formula	space group	case	experiment	method	remark	result
ScAuGe	P63mc, hexagonal	-	-	SCAN	doubtful	density of states within about 0.2 eV of the Fermi level 0.135 states/eV per atom
HfTaC2	P-6m2, hexagonal	-	-	MS2	-	density of states within about 0.2 eV of the Fermi level 0.274 states/eV per atom; mean Fermi velocity 6.267 10⁵ m/s
TiNbMoAl	F-43m, cubic	-	-	r²SCAN	doubtful	density of states within about 0.2 eV of the Fermi level 0.287 states/eV per atom
D022 TaAl3	-	-	-	vdW-DF-C09	-	density of states within about 0.2 eV of the Fermi level 0.147 states/eV per atom
TaVC	P3m1, trigonal	-	-	r²SCAN	-	density of states within about 0.2 eV of the Fermi level 0.319 states/eV per atom; mean Fermi velocity 2.958 10⁵ m/s; Drude plasma energy (mean over directions) 2.969 eV; Drude plasma energy (in the basal plane) 2.870 eV; Drude plasma energy (along c) 3.156 eV; resistivity times mean free path, ρλ (mean over directions) 23.02 10⁻¹⁶ Ω m²
TiNbCu2	Pmmm, orthorhombic	-	-	revPBE	-	density of states within about 0.2 eV of the Fermi level 0.993 states/eV per atom; mean Fermi velocity 3.694 10⁵ m/s
LaIn3	Pm-3m, cubic	uniaxial strain ∥ [110]: +4.5%, transverse dimensions constant	-	PBEsol	-	density of states within about 0.2 eV of the Fermi level 0.525 states/eV per atom; mean Fermi velocity 5.759 10⁵ m/s; Drude plasma energy (mean over directions) 5.569 eV; resistivity times mean free path, ρλ (mean over directions) 12.96 10⁻¹⁶ Ω m²; uniaxial stress, positive in tension 3.857 GPa
AgAuI2	I4/mcm	on the lattice of AgTlI2	-	PBEsol	-	density of states within about 0.2 eV of the Fermi level 0.733 states/eV per atom
B1 TaC	-	+1.6% isotropic strain within the (001) plane	unstrained TaC (Fm-3m): plasma energy = 7.9 eV (fit to optical phase data)	PBEsol	-	density of states within about 0.2 eV of the Fermi level 0.322 states/eV per atom; mean Fermi velocity 9.403 10⁵ m/s; Drude plasma energy (mean over directions) 8.159 eV; Drude plasma energy (in the basal plane) 8.127 eV; Drude plasma energy (along c) 8.222 eV; resistivity times mean free path, ρλ (mean over directions) 7.033 10⁻¹⁶ Ω m²
AlB2-type ScB2	-	+1.6% isotropic strain within the (10-10) plane	-	PBE	-	density of states within about 0.2 eV of the Fermi level 0.321 states/eV per atom; mean Fermi velocity 5.867 10⁵ m/s; energy relative to the unstrained cell 7.649 meV/atom; mean in-plane stress, positive in tension 7.272 GPa
Ti2HfC3	I4/mmm, tetragonal	in the unit cell of Ti2VC3	-	LDA	-	density of states within about 0.2 eV of the Fermi level 0.121 states/eV per atom
PtCuAl2	P2/m, monoclinic	-	-	PBEsol	-	density of states within about 0.2 eV of the Fermi level 0.320 states/eV per atom; mean Fermi velocity 7.407 10⁵ m/s; shear modulus (Hill average) 61.15 GPa; Young's modulus (Hill average) 162.6 GPa; Poisson's ratio (Hill average) 0.329; longitudinal speed of sound in a polycrystal 5.080 km/s
C15 YIr2	Fd-3m	-	-	r²SCAN	-	density of states within about 0.2 eV of the Fermi level 0.562 states/eV per atom; Drude plasma energy (mean over directions) 2.529 eV; resistivity times mean free path, ρλ (mean over directions) 25.56 10⁻¹⁶ Ω m²
rock-salt YS	-	+0.8% isotropic strain within the (001) plane	-	PBEsol	-	density of states within about 0.2 eV of the Fermi level 0.444 states/eV per atom; mean Fermi velocity 8.872 10⁵ m/s; Drude plasma energy (mean over directions) 6.881 eV; Drude plasma energy (in the basal plane) 6.846 eV; Drude plasma energy (along c) 6.949 eV; resistivity times mean free path, ρλ (mean over directions) 9.806 10⁻¹⁶ Ω m²
TiW2Al	P4/mmm	-	-	AM05	-	density of states within about 0.2 eV of the Fermi level 0.674 states/eV per atom; mean Fermi velocity 4.194 10⁵ m/s
silver subfluoride (Ag2F)	P-3m1, trigonal	-	-	PBEsol	-	density of states within about 0.2 eV of the Fermi level 0.124 states/eV per atom; shear modulus (Hill average) 23.38 GPa; Young's modulus (Hill average) 65.34 GPa; elastic constant C11 129.3 GPa; elastic constant C12 73.29 GPa; elastic constant C13 90.85 GPa
V3Sb	Pm-3n	on the lattice of Nb3Sb	-	PW91	doubtful	density of states within about 0.2 eV of the Fermi level 0.811 states/eV per atom
ZrTiN2	P-6m2, hexagonal	in the unit cell of ZrMoN2	-	r²SCAN	-	density of states within about 0.2 eV of the Fermi level 0.440 states/eV per atom; mean Fermi velocity 3.741 10⁵ m/s; Drude plasma energy (mean over directions) 4.525 eV; Drude plasma energy (in the basal plane) 3.903 eV; Drude plasma energy (along c) 5.564 eV; resistivity times mean free path, ρλ (mean over directions) 11.14 10⁻¹⁶ Ω m²
BaSi	Cmcm, orthorhombic	-	-	PBE	-	density of states within about 0.2 eV of the Fermi level 0.317 states/eV per atom
rock-salt TiC	Fm-3m, cubic	-	-	PBEsol	-	density of states within about 0.2 eV of the Fermi level 0.150 states/eV per atom; Drude plasma energy (mean over directions) 3.583 eV; resistivity times mean free path, ρλ (mean over directions) 23.62 10⁻¹⁶ Ω m²
perovskite MgCNi3	-	-	-	LDA	-	density of states within about 0.2 eV of the Fermi level 0.841 states/eV per atom
face-centered cubic Pd	-	-	-	r²SCAN	-	density of states within about 0.2 eV of the Fermi level 2.061 states/eV per atom; mean Fermi velocity 2.900 10⁵ m/s
ScCu2	I4/mmm, tetragonal	-	-	PBEsol	-	density of states within about 0.2 eV of the Fermi level 0.381 states/eV per atom; mean Fermi velocity 5.037 10⁵ m/s; shear modulus (Hill average) 48.28 GPa; Young's modulus (Hill average) 127.2 GPa; elastic constant C11 144.5 GPa; elastic constant C12 106.7 GPa
cubic Laves phase ZrV2	-	-	-	PBE	-	density of states within about 0.2 eV of the Fermi level 2.061 states/eV per atom
TiWN2	P-6m2, hexagonal	-	-	PBEsol	-	density of states within about 0.2 eV of the Fermi level 0.222 states/eV per atom; mean Fermi velocity 2.398 10⁵ m/s; Drude plasma energy (mean over directions) 1.953 eV; Drude plasma energy (in the basal plane) 2.223 eV; Drude plasma energy (along c) 1.248 eV; resistivity times mean free path, ρλ (mean over directions) 34.54 10⁻¹⁶ Ω m²
Ba	Fm-3m, cubic	-	Ba (Im-3m): shear modulus = 4.86 GPa, Young's modulus = 12.7 GPa (293 K, low reliability)	PBEsol	-	density of states within about 0.2 eV of the Fermi level 1.665 states/eV per atom; mean Fermi velocity 2.824 10⁵ m/s; shear modulus (Hill average) 4.83 GPa; Young's modulus (Hill average) 12.18 GPa; elastic constant C11 10.15 GPa; elastic constant C12 7.64 GPa
WMo2	I4/mmm, tetragonal	-	-	PBEsol	-	density of states within about 0.2 eV of the Fermi level 0.560 states/eV per atom; mean Fermi velocity 7.257 10⁵ m/s; Drude plasma energy (mean over directions) 8.166 eV; Drude plasma energy (in the basal plane) 8.169 eV; Drude plasma energy (along c) 8.159 eV; resistivity times mean free path, ρλ (mean over directions) 6.684 10⁻¹⁶ Ω m²
KTaSe3	Pm-3m, cubic	-	-	WC	-	density of states within about 0.2 eV of the Fermi level 0.425 states/eV per atom
TiCoCu2	P4mm, tetragonal	-	-	LDA	doubtful	density of states within about 0.2 eV of the Fermi level 0.553 states/eV per atom
hexagonal close-packed Li	-	uniaxial strain ∥ [0001]: +3%, transverse dimensions constant	unstrained Li (Im-3m): plasma energy = 6.4 eV (Drude fit to optical data), plasma energy = 6.4 eV (by fitting optical data)	PBEsol	-	density of states within about 0.2 eV of the Fermi level 0.489 states/eV per atom; mean Fermi velocity 7.811 10⁵ m/s; Drude plasma energy (mean over directions) 6.494 eV; Drude plasma energy (in the basal plane) 6.576 eV; Drude plasma energy (along c) 6.327 eV; resistivity times mean free path, ρλ (mean over directions) 9.786 10⁻¹⁶ Ω m²
AgCo2Ge	Fm-3m	on the lattice of LiCo2Ge	-	LDA (VWN)	-	density of states within about 0.2 eV of the Fermi level 0.806 states/eV per atom; mean Fermi velocity 2.490 10⁵ m/s; largest spin moment on one atom 0.000 μB
TaCuNiAl	P4mm, tetragonal	-	-	LDA	-	density of states within about 0.2 eV of the Fermi level 0.702 states/eV per atom; mean Fermi velocity 4.547 10⁵ m/s